First-principles data

crystal & symmetry & case & functional & remark & V/N [A^3/atom] & expt. \\
\hline
τ-MnAl & P4/mmm & -1.6% biaxial strain in the (110) plane & SevenNet-l3i5 (machine-learned potential) & - & 13.0 & - \\
cubic TaWCr2 intermetallic & Fm-3m, no. 225 & - & PET-OMAD-S (machine-learned potential) & - & 13.9 & - \\
trigonal Zn7HgS6Te2 & P3m1, no. 156 & - & PET-OMat-S+D3(BJ) (machine-learned potential) & - & 22.3 & - \\
orthorhombic lithium selenide LiSe & Cmce, no. 64 & - & DFT-r2SCAN & doubtful: it relaxed to a cell whose proportions differ from the given one's by over 8% & 19.7 & - \\
tetragonal yttrium tantalum niobium silicide Y2TaNbSi2 & P-4m2, no. 115 & - & DFT-r2SCAN & - & 20.7 & - \\
tetragonal strontium ruthenium rhodium phosphide SrRuRhP2 & I-4m2, no. 119 & - & DFT-r2SCAN & - & 18.6 & - \\
Pb3ZnSeTe3 & Pm & - & HSE03 & - & 35.6 & - \\
orthorhombic Ca6Cu2AuBi3 intermetallic & Immm, no. 71 & - & DFT-HSE06 & - & 27.3 & - \\
hexagonal AuZn intermetallic & P-6m2, no. 187 & - & DFT-PBEsol & - & 18.0 & AuZn (Pm-3m): volume 16.23 Å³/atom (diffraction) \\
orthorhombic lanthanum oxide LaO2 & Amm2, no. 38 & - & DFT-PBEsol & - & 15.1 & - \\
triclinic Pd2SiGeS8 & P-1, no. 2 & - & HSE06+D3(BJ) & - & 17.8 & - \\
rhombohedral AlGa4BN6 & R3, no. 146 & at 8 GPa & DFT-PBEsol & - & 9.8 & - \\
cubic cesium sodium cadmium fluoride Cs2NaCdF6 & Fm-3m, no. 225 & - & N12 & - & 17.9 & - \\
Co2RuSn & Fm-3m & - & rMS-RPBEl & - & 13.9 & - \\
orthorhombic beryllium mercury telluride BeHg2Te3 & Cmc21, no. 36 & - & optPBE-vdW & - & 31.7 & - \\
AuCu4In & P3m1 & - & AM05 & - & 14.3 & - \\